[DFT (PBEsol)] Gd₂O₃, (0001)-oriented film, about 12 Å thick: calculated E_gap = 3.0 eV
[DFT (PBEsol)] MoP₂ (space group Cmc2₁, orthorhombic): lattice constant a = 3.126 Å, b-axis length = 11.14 Å, unit-cell parameter c = 4.952 Å, density = 6.078 g cm⁻³, average nearest-neighbor distance ⟨dNN⟩ = 2.264 Å, shortest interatomic distance = 2.162 Å [observed: a = 3.13, b = 11.12 Å (single crystal, single-crystal X-ray diffraction, on the paper's own axes)]
[DFT (PBEsol)] Pb2SnSe2Te (space group Imm2), (010) surface, 6.2 Å film: average nearest-neighbor distance ⟨dNN⟩ = 2.827 Å, vertical distance between the film's topmost and bottommost nuclei = 3.589 Å, shortest interatomic distance = 2.699 Å
[PET-OMAD-S (machine-learned potential)] hexagonal ZnS, (112̄0) slab, 5.8 Å film: surface energy = 0.5 J m⁻²